* PbCl4 [#15], 4.5 GPa: rVV10 calculated minimum vertical band gap 0.918 eV
* Ga2AlSb3 [#119], uniaxially strained by +2.4% along [100]: SCAN0 calculated minimum vertical band gap 1.354 eV
* AlIn3Ge2S2 [#5], in the AlIn3Si2S2 lattice: GW (G0W0 from HSE06) calculated minimum vertical band gap 1.394 eV
* InGaZnO4 [#160]: evGW0@r2SCAN calculated minimum vertical band gap 3.347 eV [experiment: InGaZnO4 (R-3m): band gap 3.27 eV (powder, optical gap)]
* Hf3N4 [#166]: hybrid DFT (HSE06) calculated minimum vertical band gap 2.576 eV [experiment: Hf3N4 (cubic (c-Hf3N4), I-43d): band gap 1.8 eV]
* MgNa2SiSe4 [I-42m], on the lattice of MgAg2SiSe4: hybrid DFT (HSE06) calculated minimum vertical band gap 3.133 eV
* Li5GaO4 [#10], in the Li5InO4 lattice: evGW0@r2SCAN calculated minimum vertical band gap 5.775 eV
* Ga3P2As [#31]: DFT (LDA) (remark: doubtful: the result may owe much to the strain of another method's geometry) calculated minimum vertical band gap 1.081 eV
* K3H2F [Immm], at 1.5 GPa: HSEsol+SOC calculated minimum vertical band gap 5.101 eV
* K2TeCl4I2 [#139], 4.5 GPa: CAM-B3LYP calculated minimum vertical band gap 5.003 eV
* ZrSnO4 [#119], (001) plane strained biaxially by +2.4%: DFT (PBEsol) calculated minimum vertical band gap 3.333 eV
* InAl4As2P3 [R3m]: hybrid DFT (HSE06) calculated minimum vertical band gap 2.644 eV
* LiNbO3-type LiTaO3, (10-10) plane strained biaxially by +1.6%: hybrid DFT (HSE06) calculated minimum vertical band gap 5.316 eV [experiment: unstrained LiTaO3 (R3c): smallest direct gap 4.9 eV (298 K)]
* In3AlP2As2 [#35]: AK13 calculated minimum vertical band gap 1.700 eV
* AlSiTe3 [C2/m]: r2SCAN+rVV10 calculated minimum vertical band gap 1.492 eV
* BaFCl [#129]: DFT (r2SCAN) calculated minimum vertical band gap 5.951 eV
* Cs2SeI4 [#139], under biaxial strain of +3% in the (001) plane, other dimensions fixed: DD-RSH-CAM calculated minimum vertical band gap 3.838 eV
* Li2TiI6 [#148], in the Li2HfI6 lattice: r2SCAN+D3(BJ) calculated minimum vertical band gap 1.099 eV
* LaNbO4 [#13]: DFT (r2SCAN) calculated minimum vertical band gap 4.058 eV [experiment: LaNbO4 (C2/c): optical gap 4.35 eV (from a fit that allows for excitons, at an unstated temperature, by diffuse reflectance, on a powder)]
* Y4Se3S3 [#26]: hybrid DFT (HSE06) calculated minimum vertical band gap 1.503 eV
* PbTiO3 [#221], in the PbWO3 lattice: DFT (PBEsol) calculated minimum vertical band gap 1.640 eV
* Li2ZnGeS4 [I-42m]: r2SCANh calculated minimum vertical band gap 3.353 eV [experiment: Li2ZnGeS4 (β, monoclinic, Pc): band gap 3.49 eV]
* BiSb3O8 [C2], +1% biaxial strain in the (001) plane: DFT (PBEsol) calculated minimum vertical band gap 2.530 eV
* SrZnO2 [#166], under biaxial strain of +2.4% in the (0001) plane, other dimensions fixed: LC-ωPBE calculated minimum vertical band gap 9.770 eV [experiment: SrZnO2 (Pnma): band gap 3.95 eV (nanostructure, optical absorption edge)]